First-principles data

As measured, SnF4 (I4/mmm) has a volume of 13.01 Å³/atom (diffraction). Calculations on tin(IV) fluoride (I4/mmm) with r2SCANh yield a volume of 12.9 Å³/atom.
In experiments on ScCo2 (Fd-3m), the volume is 13.63 Å³/atom (diffraction). With BLYP, we obtain for ScCo2 (Fd-3m) a volume of 14.1 Å³/atom.
Experiment gives Fe4N (P-43m) a volume of 10.89 Å³/atom (diffraction). Calculations on roaldite (tetrairon nitride) with PBE yield a volume of 10.9 Å³/atom.
With r2SCAN+D3, we obtain for 1T-zirconium disulfide (P-3m1) a volume of 22.7 Å³/atom.
Experimentally, Ti5Si3 (P63/mcm) has a volume of 15.57 Å³/atom (diffraction). With r²SCAN, we obtain for Ti5Si3 (P63/mcm) a volume of 15.4 Å³/atom.
Experimentally, Fe2YbO4 (R-3m) has a volume of 12.33 Å³/atom (diffraction). With optB88-vdW, we obtain for Fe2YbO4 (R-3m) a volume of 12.3 Å³/atom.
Experimentally, Cs2NaBiCl6 (Fm-3m) has a volume of 31.87 Å³/atom (298 K, diffraction). With PBE+D3, we obtain for elpasolite cesium sodium bismuth chloride a volume of 32.1 Å³/atom.
In experiments on CsSCN (Pnma), the volume is 26.31 Å³/atom (diffraction). With RPBE, we obtain for cesium thiocyanate (Pnma) (remark: it relaxed far from the starting structure) a volume of 37.1 Å³/atom.
As measured, Li3BO3 (P21/c) has a volume of 8.74 Å³/atom (diffraction). With PBEsol, we obtain for lithium orthoborate (P21/c) a volume of 8.6 Å³/atom.
In experiments on Tl2Te3 (Cc), the volume is 32.91 Å³/atom (diffraction). Calculations on dithallium tritelluride (Cc) with OFR2 yield a volume of 34.4 Å³/atom.
In the lab, BaIrO3 (Pm-3m) shows a volume of 13.79 Å³/atom (diffraction). With r2SCAN+D4, we obtain for barium iridate (Pm-3m) a volume of 13.0 Å³/atom.
Experimentally, SiP2O7 (P21/c) has a volume of 10.88 Å³/atom (diffraction). With PBE+D3, we obtain for cubic silicon pyrophosphate (Pa-3) a volume of 11.4 Å³/atom.
In the lab, KYbSiS4 (P21) shows a volume of 24.10 Å³/atom (298 K, diffraction). With BLYP, we obtain for KYbSiS4 (P21) a volume of 27.5 Å³/atom.
Experiment gives Ga2Y (P6/mmm) a volume of 21.05 Å³/atom (diffraction). With MS2, we obtain for Ga2Y (P6/mmm) a volume of 20.5 Å³/atom.
As measured, IrSb3 (Im-3) has a volume of 24.73 Å³/atom (diffraction). Calculations on iridium triantimonide (Im-3) with HSE06+D3 yield a volume of 24.0 Å³/atom.
Calculations on Fe2Ge3 (P-4c2) with r²SCAN yield a volume of 14.0 Å³/atom.
Experiment gives ZrSi2 (Cmcm) a volume of 16.79 Å³/atom (diffraction). Calculations on C49 zirconium disilicide with BLYP yield a volume of 17.8 Å³/atom.
In experiments on Nb4GaS8 (F-43m), the volume is 19.14 Å³/atom (293 K, diffraction). Calculations on lacunar spinel Nb4GaS8 with RPBE yield a volume of 20.2 Å³/atom.
In the lab, MgCu2SiS4 (Pmn21) shows a volume of 18.83 Å³/atom (293 K, diffraction). Calculations on MgCu2SiS4 (Pmn21) with vdW-DF3-opt2 yield a volume of 18.7 Å³/atom.
Calculations on spinel zinc gallate (Fd-3m) with r2SCAN+D3 yield a volume of 10.2 Å³/atom.
As measured, Ag5IO6 (R-3c) has a volume of 13.63 Å³/atom (diffraction). With HSE06, we obtain for silver orthoperiodate (R-3c) a volume of 13.9 Å³/atom.
In experiments on AgSc (Pm-3m), the volume is 19.86 Å³/atom (diffraction). Calculations on B2 AgSc (Pm-3m) with PET-OMat (a learned potential that was trained on PBE), at its own relaxed structure and not DFT's yield a volume of 20.3 Å³/atom.
Calculations on cubic MnKCs2F6 with rVV10 yield a volume of 18.5 Å³/atom.
In experiments on Rb4GeP4Se12 (Pca21), the volume is 30.18 Å³/atom (293 K, diffraction). With HSEsol, we obtain for Rb4GeP4Se12 (Pca21) a volume of 30.6 Å³/atom.
In experiments on V2Zr (Fd-3m), the volume is 17.23 Å³/atom (diffraction). With revPBE, we obtain for cubic Laves phase V2Zr a volume of 16.9 Å³/atom.
Measurements on ZnO (P63mc) find a volume of 11.90 Å³/atom (298 K, diffraction). Calculations on wurtzite ZnO (P63mc) with HSE06+D3 yield a volume of 11.7 Å³/atom.
As measured, GdPt2 (Fd-3m) has a volume of 18.54 Å³/atom (diffraction). With PBE, we obtain for GdPt2 (Fd-3m) a volume of 19.2 Å³/atom.
As measured, AgAlTe2 (I-42d) has a volume of 29.31 Å³/atom (diffraction). Calculations on silver aluminum telluride (I-42d) with BEEF-vdW yield a volume of 32.2 Å³/atom.
Experimentally, V (Im-3m) has a volume of 13.86 Å³/atom (diffraction). Calculations on V (Im-3m) with r2SCAN+D3 yield a volume of 13.0 Å³/atom.
With rVV10, we obtain for half-Heusler LiCdP (F-43m) a volume of 19.4 Å³/atom.
With SCAN, we obtain for LiCu3TiS4 (P-43m) a volume of 18.0 Å³/atom.
When GdCd4O10B3 (Cm) is measured, the volume is 12.04 Å³/atom (293 K, diffraction). Calculations on GdCd4O10B3 (Cm) with vdW-DF3-opt2 yield a volume of 12.1 Å³/atom.